Calculated properties

formula & symmetry & case & functional & remark & result & lab value \\
\hline
SnGeO4 & P21/c & +0.5% biaxial strain in the (001) plane & GGA-PBE & - & first-shell Ge bond distance (max.) 1.999 Å; strain along the (001) plane normal -0.347 % & - \\
Ge1 H1 Sc1 Sr1 & P$\bar{6}$m2, no. 187 & - & GGA-PBE & - & lowest optical phonon frequency at Γ (imaginary shown as negative) 94.04 cm-1 & - \\
ordered Ta$_{1.5}$Nb$_{0.5}$O$_5$ & Pm, no. 6 & +4.5% biaxial (100) strain at constant perpendicular cell length & GGA-PBE & - & calculated E$_g$^dir 1.868 eV & - \\
Co2 Fe5 Ni2 Pt1 & P4/mmm, no. 123 & - & GGA-PBEsol & - & volume 11.5 Å3/atom & - \\
SnPbSi6 & P-42m & - & GGA-PBEsol & - & bulk modulus 70 GPa & - \\
corundum-type V$_2$O$_3$ & R$\bar{3}$c, no. 167 & ISPIN = 1 & GGA-PBE & - & a 4.811 Å; unit-cell parameter c 14.38 Å; crystal density 5.179 g/cc; mean nearest-neighbour distance 1.959 Å & V2O3 (R-3c): density 4.87 g/cm³ (293 K); V2O3 (corundum, R-3c): a = 4.952, c = 14.003 Å (single crystal, metallic phase) \\
O3 Sn1 Zn1 & C2/m, no. 12 & -3% strain applied along the [001] axis & MACE-MPA-0 (machine-learned potential) & - & elastic strain energy 3.800 meV/atom; uniaxial stress (tension positive) -3.073 GPa & - \\
HP3-SiS$_2$ & - & +1.5% biaxial (001) strain at constant perpendicular cell length & GW (G0W0@PBE) & - & calculated E$_g$^dir 4.332 eV & - \\
Al1 P1 Pt5 & P4/mmm, no. 123 & - & GGA-PBE & - & calculated energy gap 0.00 eV & - \\
Hf2 K1 O6 Sc1 & P4/mmm, no. 123 & - & r2SCAN meta-GGA & - & volume 13.1 Å3/atom & - \\
Co1 Fe2 Ni5 & Pmmm, no. 47 & - & SevenNet-0 (machine-learned potential) & - & lowest optical phonon frequency at Γ (imaginary shown as negative) 127.1 cm-1 & - \\
Cd6 S4 Se1 Te1 & P3m1, no. 156 & - & Stillinger-Weber (force field) & - & volume 26.7 Å3/atom & - \\
Co1 Mo2 Ni1 Si2 & R$\bar{3}$m, no. 166 & uniaxial [11$\bar{2}$0] strain of +1.5%, laterally clamped & GGA-PBEsol & - & density of states within about 0.2 eV of the Fermi energy 0.668 states/eV per atom; elastic strain energy 2.515 meV/atom; uniaxial stress (tension positive) 3.971 GPa & - \\
Ca3Pb3Nb4S16 & C2/m & - & PET-OMAD-S (machine-learned potential) & - & lowest optical phonon frequency at Γ (imaginary shown as negative) -68.21 cm-1 & - \\
Mo3 Nb1 S7 Se1 & P3m1, no. 156 & under an applied pressure of 4 GPa & PBE+D3(BJ) & - & density of states within about 0.4 eV of the Fermi energy 0.195 states/eV per atom & - \\
As1 Cr1 Cu1 I1 & R3m, no. 160 & +2% isotropic strain within the (0001) plane & GGA-PBE & - & a 3.988 Å; unit-cell parameter c 20.29 Å; crystal density 5.658 g/cc; mean nearest-neighbour distance 2.459 Å; distance from iodine to the closest atom in its first coordination shell 2.678 Å; first-shell I bond distance (max.) 2.678 Å & - \\
B8 MgTe & - & +1% isotropic strain within the (10$\bar{1}$0) plane & BLYP & - & directional harmonic mean hole mass ⟨1/m$_h$*⟩⁻¹ 0.276 mₑ; elastic strain energy 1.332 meV/atom; mean in-plane stress (negative in compression) 0.748 GPa & - \\
calcite-type NaNO$_3$ & - & -1.5% isotropic strain within the (11$\bar{2}$0) plane & GGA-PBE & - & strain along the (11$\bar{2}$0) plane normal 0.984 % & - \\
cubic RbMnF$_3$ & - & +2% strain applied along the [110] axis & DFT-LDA & - & calculated energy gap 2.30 eV & - \\
Al1 B3 N4 & Pmm2, no. 25 & - & GLLB-SC & - & calculated E$_g$^dir 5.182 eV & - \\
Al2 N1 P1 & P$\bar{6}$m2, no. 187 & - & DFT-LDA & - & CBM effective mass 0.15 mₑ & - \\
C1 Nb2 Si1 & Pmmn, no. 59 & - & PW91 & - & density of states within about 0.2 eV of the Fermi energy 0.553 states/eV per atom & - \\
AgTlSe2 & P3m1 & - & PET-OMat-S (machine-learned potential) & - & volume 30.4 Å3/atom & AgTlSe2 (P-31m): volume 28.01 Å³/atom (diffraction) \\
ordered W$_{0.5}$Mo$_{0.5}$Te$_2$ & Pmma, no. 51 & - & HSE06@PBE & - & calculated energy gap 1.13 eV & - \\
Nb1 W5 & Cmmm, no. 65 & under an applied pressure of 3 GPa & GGA-PBEsol & - & volume 15.8 Å3/atom & - \\
In2PAs & R3m & - & GGA-PBE & - & a 4.292 Å; unit-cell parameter c 21.05 Å; crystal density 4.977 g/cc; mean nearest-neighbour distance 2.607 Å & - \\
orthorhombic K$_3$SbS$_4$ & - & +1% isotropic strain within the (001) plane & DFT-LDA & - & directional harmonic mean hole mass ⟨1/m$_h$*⟩⁻¹ 1.728 mₑ & - \\
cubic perovskite SrNbO$_3$ & Pm$\bar{3}$m, no. 221 & -1% strain applied along the [110] axis & PET-OMAD-S (machine-learned potential) & without LO-TO splitting & ω$_{max}$(Γ) 622 cm-1 & - \\
Ni1 Ru1 Si4 & R$\bar{3}$m, no. 166 & - & GGA-PBEsol & - & a 3.862 Å; unit-cell parameter c 19.38 Å; crystal density 5.416 g/cc; mean nearest-neighbour distance 2.352 Å; distance from silicon to the closest atom in its first coordination shell 2.325 Å; first-shell Si bond distance (max.) 2.871 Å & - \\
ordered Hf$_{0.25}$Ti$_{0.75}$Si & Pmmm, no. 47 & under an applied pressure of 2.5 GPa & PET-OMat-S (machine-learned potential) & - & volume 15.1 Å3/atom & - \\
FePtNi & P3m1 & +2% biaxial strain in the (0001) plane & GGA-PBEsol & - & a 2.693 Å; unit-cell parameter c 6.162 Å; crystal density 13.28 g/cc; mean nearest-neighbour distance 2.504 Å; distance from platinum to the closest atom in its first coordination shell 2.635 Å; first-shell Pt bond distance (max.) 2.693 Å & - \\
Cd1 O2 Sn1 & P4mm, no. 99 & - & DFT-LDA & - & calculated energy gap 0.58 eV & - \\